First-principles data

DFT (PBEsol) predicts that Ta7Fe6 (R-3m) (-0.8% biaxial strain in the (0001) plane) has a magnetization M of 0.5 Bohr magnetons per atom.
rSCAN gives SiC (silicon carbide) (P$\bar{6}$m2) (remark: doubtful: it includes the strain energy of another functional's geometry) an E − E(P63mc, form 1) of 1450 meV/atom.
Experimentally, Ta2O5 (Amm2) has a band gap of 4.0 eV (powder, diffuse reflectance). HSE06@PBE predicts that Ta$_{2}$O$_{5}$ (tantala) (Pmmn) has a computed direct gap E$_{g}$,dir of 4.702 eV.
As measured, unstrained AgF2 (alpha-AgF2, Pbca) has a band gap of 2.2 eV (ceramic, spectroscopic ellipsometry). rVV10 predicts that alpha-silver(II) fluoride (Pbca) (uniaxial ε_[100] = -3%, ε$_{⊥}$ = 0) has a computed E$_{gap}$ of 0.0 eV.
DFT (PBEsol) predicts that ScGaAl2N4 (P-42m) (at 5 GPa) has an a-axis length of 4.470 Å, a lattice constant c of 4.527 Å, a D$_{calc}$ of 4.124 g cm⁻³, a mean NN distance of 1.921 Å, a d$_{min}$(N–first shell) of 1.896 Å and a distance from nitrogen to the furthest atom in its first coordination sphere of 2.036 Å.
DFT-LDA gives SbIn$_{2}$Bi$_{3}$ (P$\bar{6}$m2) (remark: doubtful: it includes the strain energy of another functional's geometry) an enthalpy of formation of 0.1 eV/atom.
PBE+D3 predicts that B$_{2}$PN (P$\bar{4}$m2) (ε$_{biax}$ = -2.4% in the (001) plane, all other strains zero) has a reciprocal of the direction-averaged inverse hole effective mass of 0.248 m_0, a ΔE vs. the undeformed cell of 17.81 meV/atom and a mean biaxial stress (tension positive) of -14.44 GPa.
Experiment gives Si3N4 (P63/m) a formation enthalpy of -828 kJ/mol (powder, 298.15 K, fluorine combustion calorimetry). MACE-MPA-0 (machine-learned potential) predicts that β-Si3N4 (P63/m) has an enthalpy of formation of -1.2 eV/atom.
PET-OMat-S+D3(BJ) (machine-learned potential) predicts that Al$_{2}$PAs (P3m1) ([0001]–[1$\bar{1}$00] shear strain: +1.2%) has a ΔE vs. the undeformed cell of 0.336 meV/atom and a shear stress τ of 0.422 GPa.
DFT-LDA gives PdPtSeTe (Pmm2) (remark: without LO-TO splitting) an ω$_{max}$(Γ) of 264 cm⁻¹.
PET-OMAD-S (machine-learned potential) predicts that Hf$_{3}$Zr$_{2}$C$_{2}$N$_{3}$ (R3m) (+0.8% isotropic strain within the (0001) plane) has a ΔE vs. the undeformed cell of 2.016 meV/atom and a mean biaxial stress (tension positive) of 3.360 GPa.
r2SCAN meta-GGA gives Cs$_{4}$As$_{3}$Cl$_{3}$ (Cm) (-1% isotropic strain within the (001) plane) a computed E$_{gap}$ of 0.6 eV.
DFT (PBEsol) predicts that InAl2Sb2As (P3m1) (at 6 GPa) has a computed direct gap E$_{g}$,dir of 0.620 eV.
WC predicts that In2GaSb3 (P3m1) has an enthalpy of formation of -0.1 eV/atom.
DFT-LDA gives SbB$_{7}$P$_{8}$ (Pmm2) an electronic density of states near the Fermi level (within about 0.4 eV) of 0.236 states/eV per atom.
GFN1-xTB (tight binding) predicts that PbSi4C5 (R3m) (-1.2% biaxial strain in the (0001) plane) has a conduction-band effective mass of 0.43 m_0.
WC predicts that TiSnO (P3m1) (remark: doubtful: it includes the strain energy of another functional's geometry) has an enthalpy of formation of -1.5 eV/atom.
MACE-MPA-0 (machine-learned potential) predicts that Ta$_{5}$V$_{3}$N$_{8}$ (Fmm2) has a cell volume per atom of 10 Å3/atom.
GFN1-xTB (tight binding) predicts that InGa$_{4}$AlP$_{6}$ (Cm) (remark: without LO-TO splitting) has an ω$_{max}$(Γ) of 371 cm⁻¹.
MACE-MPA-0 (machine-learned potential) predicts that ZnFeTe$_{2}$ (Pmmm) (remark: doubtful) has an ω$_{max}$(Γ) of the simulation cell of 136.6 cm⁻¹.
PET-MAD-S 1.6 (machine-learned potential) gives SnSi$_{3}$CGe$_{3}$ (Cm) (uniaxial strain ε = -1.5% along [010]) a cell volume per atom of 19 Å3/atom.
When CaF2 (Fm-3m) is measured, the formation enthalpy is -1225.2 kJ/mol, or -4.2328 eV/atom (298 K). DFT (PBEsol) gives CaF$_{2}$ (calcium fluoride) (P4$_{2}$/mnm) an enthalpy of formation of -3.9 eV/atom.
GFN1-xTB (tight binding) predicts that PbSi$_{2}$N$_{4}$ (P2$_{1}$/m) has a lowest optical phonon frequency at Γ (imaginary shown as negative) of 54.73 cm⁻¹.
In the lab, TiB2 (P6/mmm) shows a bulk modulus of 244 GPa. PET-OMat-S (machine-learned potential) predicts that AlB2-type titanium diboride has an incompressibility of 248 GPa.